DFT results

| crystal | space group | case | measured | method | theoretical bandgap [eV] |
|---|---|---|---|---|---|
| Li$_2$BiNbO$_6$ (lithium bismuth niobium oxide) | R-3 | - | - | HSE06@PBE | 3.19 |
| SnSSe | P2$_1$/m | - | SnSSe (alloy, P-3m1): band gap 1.59 eV (nanostructure, diffuse reflectance) | HSE06+D3(BJ) | 1.30 |
| (010) zirconia surface | Pnma | 5.1 Å film | bulk ZrO2 (phase not stated): band gap 5.8 eV (indirect) | PBE0@PBE | 5.99 |
| HfZr$_2$SnS$_8$ (hafnium zirconium tin sulfide) | Cm | - | - | r²SCAN+rVV10 | 0.96 |
| (001) α-cristobalite-like carbon dioxide surface | - | 7.1 Å film | - | HSE06 | 7.56 |
| WC-type MoN | P-6m2 | (11-20) surface, 5.7 Å film | bulk MoN (P63mc): band gap 0 eV (a metal, no gap) | PW91 | 0.00 |
| NaSbSeTe | R3m | (11-20) surface, 4.2 Å film | - | HSE06@PBE | 2.25 |
| boron arsenide | P6$_3$/mmc | - | BAs (zincblende, F-43m): band gap 1.82 eV | HSE03 | 0.00 |
| ordered W$_{0.5}$Mo$_{0.5}$O$_3$ | Pm | two-dimensional crystal, 2 layers | - | r²SCAN+rVV10 | 0.89 |
| rock-salt TiN | Fm-3m | (001) surface, 19.1 Å film | bulk TiN (rock-salt (B1), Fm-3m): band gap 0 eV (a metal, no gap) | LDA (VWN) | 0.00 |
| KMgBi | P4/nmm | (100) surface, 12.2 Å film | bulk KMgBi (P4/nmm): band gap 0.02 eV (single crystal, 5.2 K, scanning tunnelling spectroscopy) | LAK | 0.50 |
| LaMn$_2$Si$_2$ (lanthanum manganese silicide) | I4/mmm | (101) facet, 11.1 Å film | - | PBEsol | 0.00 |